At the DFT-PBEsol level, PdCa17Ba9O27 in P3m1, trigonal (remark: the magnetic order is undecided) shows a max. atomic moment of 1.10 Bohr magnetons, a magnetisation μ0M of 0.03 T and a lowest energy among non-FM spin configurations, referenced to FM of 0.0 meV per magnetic atom.
At the DFT (r2SCAN) level, InPdGd in Pnma, orthorhombic (remark: the magnetic order is undecided) shows a max. atomic moment of 7.11 Bohr magnetons, a magnetisation μ0M of 0.00 T, a Fermi-level spin polarization magnitude of 0.00 % and a lowest energy among non-FM spin configurations, referenced to FM of -4 meV per magnetic atom.
According to r2SCAN+rVV10, TcCd11As24 in C222 (remark: the magnetic order is undecided) has a max. atomic moment of 2.08 Bohr magnetons, a magnetisation μ0M of 0.04 T and a lowest energy among non-FM spin configurations, referenced to FM of 0.0 meV per magnetic atom.
In experiments on V2CaO4 (P21/c), the ordered moment is 1.06 μB (antiferromagnetic low-temperature phase, for V, neutron powder diffraction). At the r2SCAN+U level, V2CaO4 in P2_1/c, monoclinic shows a max. atomic moment of 1.50 Bohr magnetons, a magnetisation μ0M of 0.00 T and a lowest energy among non-FM spin configurations, referenced to FM of -25 meV per magnetic atom.
At the DFT (r2SCAN) level, CoHf36Si17C18 in Amm2, orthorhombic (remark: the magnetic order is undecided) shows a max. atomic moment of 1.79 Bohr magnetons, a magnetisation μ0M of 0.00 T, a Fermi-level spin polarization magnitude of 0.00 % and a lowest energy among non-FM spin configurations, referenced to FM of -2 meV per magnetic atom.
According to DFT (r2SCAN), ULaO4 in Fddd, orthorhombic (remark: the magnetic order is undecided) has a max. atomic moment of 0.89 Bohr magnetons, a magnetisation μ0M of 0.14 T and a lowest energy among non-FM spin configurations, referenced to FM of 0.0 meV per magnetic atom.
According to r2SCAN+U, Mn3CeBa4O12 in R-3m, rhombohedral has a max. atomic moment of 2.55 Bohr magnetons, a magnetisation μ0M of 0.00 T and a lowest energy among non-FM spin configurations, referenced to FM of -28 meV per magnetic atom.
At the hybrid DFT (HSE06) level, Mn3Cu2O8 in C2/m, monoclinic shows a max. atomic moment of 2.59 Bohr magnetons, a magnetisation μ0M of 0.62 T and a lowest energy among non-FM spin configurations, referenced to FM of -23 meV per magnetic atom.
In experiments on Fe2U3Ge7 (Cmmm), the net moment is 0.275 μB/atom (at 2 K, by magnetisation measurements, on a single crystal). At the DFT (r2SCAN) level, Fe2U3Ge7 in Cmmm, orthorhombic shows a max. atomic moment of 2.50 Bohr magnetons, a magnetisation μ0M of 0.24 T and a Fermi-level spin polarization magnitude of 55 %.
At the DFT (r2SCAN) level, Fe2Lu2Ge2C in C2/m, monoclinic shows a max. atomic moment of 2.27 Bohr magnetons, a magnetisation μ0M of 0.00 T, a Fermi-level spin polarization magnitude of 0.00 % and a lowest energy among non-FM spin configurations, referenced to FM of -140 meV per magnetic atom.
According to r2SCAN+U, Ba7PbCu24O32 in Fmmm has a max. atomic moment of 0.63 Bohr magnetons and a magnetisation μ0M of 0.00 T.
According to DFT (r2SCAN), MnZrSi2 in Immm, orthorhombic has a max. atomic moment of 2.45 Bohr magnetons, a magnetisation μ0M of 0.00 T, a Fermi-level spin polarization magnitude of 0.00 % and a lowest energy among non-FM spin configurations, referenced to FM of -40 meV per magnetic atom.
At the r2SCAN+rVV10 level, FeTb2Si2 in C2/m, monoclinic (remark: 4f moments left out) shows a max. atomic moment of 2.40 Bohr magnetons, a magnetisation μ0M of 0.00 T, a Fermi-level spin polarization magnitude of 0.00 % and a lowest energy among non-FM spin configurations, referenced to FM of -75 meV per magnetic atom.
According to DFT (r2SCAN), MnNiAs in Pnma has a max. atomic moment of 3.92 Bohr magnetons, a magnetisation μ0M of 1.12 T, a Fermi-level spin polarization magnitude of 78 % and a lowest energy among non-FM spin configurations, referenced to FM of 18 meV per magnetic atom.
According to DFT (r2SCAN), InFe2Y6 in Immm, orthorhombic (remark: the magnetic order is undecided) has a max. atomic moment of 2.47 Bohr magnetons, a magnetisation μ0M of 0.10 T, a Fermi-level spin polarization magnitude of 21 % and a lowest energy among non-FM spin configurations, referenced to FM of 3 meV per magnetic atom.
According to r2SCAN+rVV10, Sn2Zn2Eu in P4/nmm, tetragonal (remark: the magnetic order is undecided) has a max. atomic moment of 6.91 Bohr magnetons, a magnetisation μ0M of 0.00 T, a Fermi-level spin polarization magnitude of 0.00 % and a lowest energy among non-FM spin configurations, referenced to FM of -2 meV per magnetic atom.
According to DFT (r2SCAN), Al2Co15Pr2 in R-3m, rhombohedral (remark: 4f moments left out) has a max. atomic moment of 1.84 Bohr magnetons, a magnetisation μ0M of 1.09 T, a Fermi-level spin polarization magnitude of 47 % and a lowest energy among non-FM spin configurations, referenced to FM of 116 meV per magnetic atom.
According to DFT (r2SCAN), CrGaY2O6 in P2_1/c, monoclinic has a max. atomic moment of 2.39 Bohr magnetons, a magnetisation μ0M of 0.32 T and a lowest energy among non-FM spin configurations, referenced to FM of 1 meV per magnetic atom.
According to DFT (r2SCAN), WB26N27 in Cm, monoclinic (remark: the magnetic order is undecided) has a max. atomic moment of 0.35 Bohr magnetons, a magnetisation μ0M of 0.02 T and a lowest energy among non-FM spin configurations, referenced to FM of 0.0 meV per magnetic atom.
At the r2SCAN+U level, Sr16NbV7O32 in P4/mmm (remark: the magnetic order is undecided) shows a max. atomic moment of 1.36 Bohr magnetons, a magnetisation μ0M of 0.03 T and a lowest energy among non-FM spin configurations, referenced to FM of -46 meV per magnetic atom.
At the r2SCAN+U level, vanadium(IV) oxide(M1) in P2_1/c, monoclinic shows a max. atomic moment of 0.82 Bohr magnetons, a magnetisation μ0M of 0.39 T and a lowest energy among non-FM spin configurations, referenced to FM of 17 meV per magnetic atom.
When AlMn3C (Pm-3m) is measured, the ordered moment is 1.25 μB (perovskite type, for Mn) and the saturation moment per atom is 0.756 μB. At the DFT (r2SCAN) level, AlMn3C in Pm-3m, cubic shows a max. atomic moment of 2.96 Bohr magnetons, a magnetisation μ0M of 0.00 T, a Fermi-level spin polarization magnitude of 0.00 % and a lowest energy among non-FM spin configurations, referenced to FM of -16 meV per magnetic atom.
At the DFT (r2SCAN) level, Cd5Gd in Cmmm, orthorhombic shows a max. atomic moment of 7.28 Bohr magnetons, a magnetisation μ0M of 0.00 T, a Fermi-level spin polarization magnitude of 0.00 % and a lowest energy among non-FM spin configurations, referenced to FM of -35 meV per magnetic atom.
According to DFT (r2SCAN), GaCo2Zr2 in P4/mbm, tetragonal has a max. atomic moment of 1.27 Bohr magnetons, a magnetisation μ0M of 0.00 T, a Fermi-level spin polarization magnitude of 0.00 % and a lowest energy among non-FM spin configurations, referenced to FM of -29 meV per magnetic atom.
At the r2SCANh level, MnSn7O16 in Immm shows a max. atomic moment of 2.65 Bohr magnetons, a magnetisation μ0M of 0.00 T and a lowest energy among non-FM spin configurations, referenced to FM of -1 meV per magnetic atom.
According to DFT (r2SCAN), MoAl35N36 in P3m1, trigonal (remark: the magnetic order is undecided) has a max. atomic moment of 0.49 Bohr magnetons, a magnetisation μ0M of 0.02 T and a lowest energy among non-FM spin configurations, referenced to FM of 0.0 meV per magnetic atom.
At the DFT (r2SCAN) level, FeV15C8 in Cm, monoclinic shows a max. atomic moment of 2.32 Bohr magnetons, a magnetisation μ0M of 0.11 T, a Fermi-level spin polarization magnitude of 3 % and a lowest energy among non-FM spin configurations, referenced to FM of 5 meV per magnetic atom.
In the lab, Co (Fm-3m) shows a saturation magnetisation of 1.759 T (γ). In the lab, Co (cubic close-packed (fcc), nanocrystalline, Fm-3m) shows an ordered moment of 1.8 μB (film, 21.6 nm, for Co, 300 K, SQUID magnetometry). At the DFT (r2SCAN) level, fcc cobalt metal shows a max. atomic moment of 1.95 Bohr magnetons, a magnetisation μ0M of 1.98 T, a Fermi-level spin polarization magnitude of 59 % and a lowest energy among non-FM spin configurations, referenced to FM of 266.9 meV per magnetic atom.
According to DFT (r2SCAN), AgMg7V8O16 in P-1 has a max. atomic moment of 2.08 Bohr magnetons, a magnetisation μ0M of 0.00 T, a Fermi-level spin polarization magnitude of 0.00 % and a lowest energy among non-FM spin configurations, referenced to FM of -236 meV per magnetic atom.
At the r2SCAN+rVV10 level, Rh3Mn in Pm-3m, cubic shows a max. atomic moment of 3.67 Bohr magnetons, a magnetisation μ0M of 0.00 T, a Fermi-level spin polarization magnitude of 0.00 % and a lowest energy among non-FM spin configurations, referenced to FM of -129 meV per magnetic atom.
According to DFT (r2SCAN), Ni12CoGe3 in P4/mmm, tetragonal (remark: the magnetic order is undecided) has a max. atomic moment of 2.14 Bohr magnetons, a magnetisation μ0M of 0.37 T, a Fermi-level spin polarization magnitude of 62 % and a lowest energy among non-FM spin configurations, referenced to FM of 1 meV per magnetic atom.
According to r2SCAN+U, Mo31NbO48 in R3, rhombohedral has a max. atomic moment of 1.70 Bohr magnetons, a magnetisation μ0M of 0.01 T and a Fermi-level spin polarization magnitude of 100 %.